DFT results

r2SCAN gives CdGaON (space group P-3m1) a net magnetic moment of 0.00 μB/atom.
r²SCAN+rVV10 predicts that MoWO₆ (space group P2₁/c, No. 14) has a formation energy of -2.16 eV/atom.
r²SCAN+rVV10 predicts that Pa₃RbO₈ (space group P-3m1, No. 164) has a volume of 14.8 Å³/atom.
r2SCAN gives Zr₄C₂ON (space group R-3m, No. 166) a shear modulus of 147 GPa and a Young's modulus of 363 GPa.
r²SCAN+rVV10 predicts that Bi₂Ti₂LaNaO₂ (space group P4/nmm, No. 129) has a theoretical band gap of 0.00 eV.
HSE06 gives Cs₃SbO₄ (space group Pmmn, No. 59) a theoretical band gap of 4.64 eV.
r²SCAN0 gives Mg₂SiO₄ (space group Fd-3m, No. 227) a volume of 9.2 Å³/atom. Experiment gives Mg2SiO4 (Fd-3m) a volume of 9.36 Å³/atom (diffraction).
r2SCAN gives Sr2La2O5 (space group R-3m) (remark: without LO-TO splitting) a highest zone-center phonon frequency of 481 cm-1.
r2SCAN gives YThO3I (space group P4/nmm) a theoretical band gap of 3.69 eV.
r²SCAN+rVV10 gives RhKSb (space group P4/nmm, No. 129) a volume of 26.5 Å³/atom.
r2SCAN predicts that the (0001) surface of Hf5CuSn3 (space group P63/mcm) has a work function of 3.56 eV.
r2SCAN predicts that ScAl2B4 (space group R-3m) has a mean surface energy of the equilibrium shape of 1.68 J/m², a share of the equilibrium shape on its main form of face of 26 %, a flatness of the equilibrium shape of 1.49, an elongation of the equilibrium shape of 1, a sphericity of the equilibrium shape of 0.93 and a formation energy of a 5 nm particle of -0.258 eV per atom.
HSE06 predicts that AcLaN₂ (space group R-3m, No. 166) has a theoretical least direct gap of 0.62 eV and a theoretical band gap with spin-orbit coupling of 0.43 eV.
r2SCAN predicts that a (11-20)-oriented surface of AlCu₃LiSbO₆ (space group P-6c2, No. 188) has an ionization energy of 4.99 eV.
a calculation of effective masses (r²SCAN on HSE06's structure, without spin-orbit coupling) gives SiC (space group P6₃, No. 173) a density-of-states mass of the electrons of 0.66 mₑ, a density-of-states mass of the holes of 0.84 mₑ, a mean hole mass of 0.67 mₑ, an electrons' least distance to the next band, among the states near their edge of 0.72 eV, an electron mass in the lightest direction of 0.32 mₑ and an electron mass in the heaviest direction of 0.48 mₑ. In the lab, SiC (6H, P63mc) shows a hole mass of 1 m_e (p-type, Hall measurements). In the lab, SiC (α, wurtzite, P63mc) shows an electron mass of 0.6 m_e.
r²SCAN+rVV10 predicts that Tl2In2SeS3 (space group C2/c) has a net magnetic moment of 0.00 μB/atom.
HSE06 gives Na2Ba4O5 (space group P-1) a theoretical least direct gap of 4.15 eV.
r2SCAN predicts that Ba₂AsO₄Cl (space group Pbcm, No. 57) has a bulk modulus of 44 GPa.
r²SCAN+U predicts that MoAu₄O₅ (space group I-4, No. 82) has a formation energy of -0.67 eV/atom.
r2SCAN predicts that inverse Heusler CoFe₂Si (space group F-43m, No. 216) has a density of 7.65 g/cm³, an energy above competing phases of 13 meV/atom, a cohesive energy of 5.00 eV/atom and a states at Fermi level of 0.56 per eV per atom.
the study of a defect (r²SCAN, against HSE06's band edges) predicts that a B atom occupying a Si lattice site in Al₂BeSiP₄ (space group Pc, No. 7) has a defect's formation energy in mid-gap, under the growth that favours it of 1.00 eV.
r2SCAN predicts that a (111)-oriented surface of LaLi₃N₂ (space group Ia-3, No. 206) has a surface energy of 0.76 J/m2.
HSE06 with spin-orbit coupling where it matters, at 300 K gives AuAgRaGeS₄ (space group P2₁2₁2, No. 18) a density-of-states mass of the holes in HSE06 of 1.13 mₑ.
r²SCANh predicts that Sr₂GeVO₆ (space group I4/mmm, No. 139) has a net magnetic moment of 0.00 μB/atom.